DFT results

RPBE + defect scattering theory gives Mg on Cu's site in CuAl (C2/m) (the 2a Cu site, cell with β = 125°) (remark: not checked against measurements; may not be converged with the cell's size) a Δρ0,avg/c in the dilute limit of 2.26 μΩ cm per at.%.
RPBE predicts that an adsorbed nickel cluster of 3 atoms on clean TiN(100) (most stable structure located, not reacted with the substrate) (remark: the same calculation in r2SCAN+rVV10 missed its lab check) has a −E_form per atom of the adsorbed cluster, relative to isolated adatoms (positive = stable) of 0.64 eV, an energy to remove one atom from the cluster as an isolated adatom of 0.89 eV, an excess energy per atom relative to the bulk metal of 1.30 eV and a per-atom atomization energy of the supported cluster, to free atoms and the bare surface of 2.84 eV.
r²SCAN+rVV10 predicts that the reaction O-H* + Ta(NMe2)5 → O-Ta(NMe2)4* + HNMe2 (Ta(NMe2)5 = pentakis(dimethylamido)tantalum) at a full inhibitor layer of acetic acid (bound by AcOH + OH* → C2H3O2* + H2O; 3.4 per nm²), less one molecule per cell, on amorphous SiO2 surface bearing 4.1 OH groups per nm² (simulation cell cross-section 1.45 nm²) (remark: not checked against measurements; from a constrained structure, not a true saddle; one patch of a glass that a learned potential made; the slab has a lower form) has an energy of the transition state with respect to the separated reactants of -0.53 eV, an ETS − EIS, with the adsorbed state as initial state (IS) of 0.28 eV and a shift of the transition-state energy by the inhibitor, inhibited less uninhibited surface, each at its best site of 0.69 eV.
hybrid DFT (HSE06) predicts that an O vacancy near the interface of amorphous Al2O3 on amorphous SiO2 (2.1 Å into the amorphous Al2O3 from interface 1, at a site bonded to 3 Al) (remark: one site in one model) has a total spin magnetization in charge state +1 of 1 μB, a smallest Al-Al interatomic distance across the vacant site (charge state +1) of 3.16 Å and a largest atomic Hirshfeld spin population, on Al, charge state +1 of 0.38 μB.
rev-vdW-DF2 gives orthorhombic Zr3N4 (remark: on a k-mesh that can miss the band edges) a computed band-gap energy of 1.1 eV. In the lab, Zr3N4 (Pnma) shows a band gap of 1.8 eV (optical absorption).
DFT (r2SCAN) gives an O atom (bonded to 1 In and 2 Ga at 1.83 to 2.16 Å) in amorphous In-Ga-Zn oxide (In:Ga:Zn = 3:1:2) (defect-free, quenched sample 7) (remark: such values missed their lab check; a learned potential made the glass) a ¹⁷O QCC (C_Q) of 5.41 MHz and a quadrupolar asymmetry of 0.28.
transition-state theory with Eckart tunneling on PW6B95-D3(BJ)//ωB97X-D3(BJ) gives the gas-phase reaction Si(CH3)2(N(CH3)2)2 + Si(OH)(OSiH3)3 → Si(CH3)2(N(CH3)2)(OSi(OSiH3)3) + HN(CH3)2 (second reactant: a molecular model of a lone silanol; surface modeled: silica) (remark: not checked against measurements; part of the path wasn't followed, so the barrier may be higher) a log10 rate constant (cm3 molecule-1 s-1, 100 °C, high-P limit) of -21.4, a log10 rate constant (cm3 molecule-1 s-1, 200 °C, high-P limit) of -20.8, a log10 rate constant (cm3 molecule-1 s-1, 300 °C, high-P limit) of -20.4 and a log10 rate constant (cm3 molecule-1 s-1, 400 °C, high-P limit) of -20.0.
B2GP-PLYP-D3(BJ)//ωB97X-D3(BJ) predicts that the gas-phase dissociative electron attachment e⁻ + AsCl2(OEt) → AsCl(OEt)⁻ + Cl (remark: not checked against measurements) has a thermochemical threshold at 0 K of 2.07 eV.